DFT results

crystal; symmetry; case; expt.; method; remark; volume [Å³/atom]
β-quartz silicon dioxide; -; under uniaxial strain of -1% in the [11-20] direction; unstrained SiO2 (P6222): volume = 13.23 Å³/atom (diffraction); Tersoff (force field); -; 14
ordered Hf0.5Ti0.5O2; No. 4; -; -; PET-OMat-S (machine-learned potential); -; 11
Sn2Ge2Se3Te; No. 47; -; -; PBE; -; 27
CsCl-type thallous chloride; -; -; volume = 29.68 Å³/atom (diffraction); r²SCAN; -; 28
Pb2OFCl; No. 67; -; volume = 20.66 Å³/atom (diffraction); PBE; -; 22
Cd3SeTe2; P3m1; at 1.5 GPa; -; LDA; -; 30
Sn4Hf3GeN8; Pm; +1% biaxial strain in the (100) plane; -; LDA; -; 16
NbTiO4; No. 115; -; -; PBEsol; -; 10
NiSi; Pmmn; +2.4% uniaxial strain along [010]; unstrained NiSi (Pnma): volume = 12.10 Å³/atom (diffraction); rev-vdW-DF2; doubtful: it relaxed to a cell whose proportions differ from the given one's by over 8%; 12
W2Al5N7; P-6m2; -; -; r²SCAN; -; 9
PbAlAu2O4; No. 187; +3% biaxial strain parallel to (0001); -; PBE; -; 15
AlB3N2P2; No. 156; -; -; PBEsol; -; 10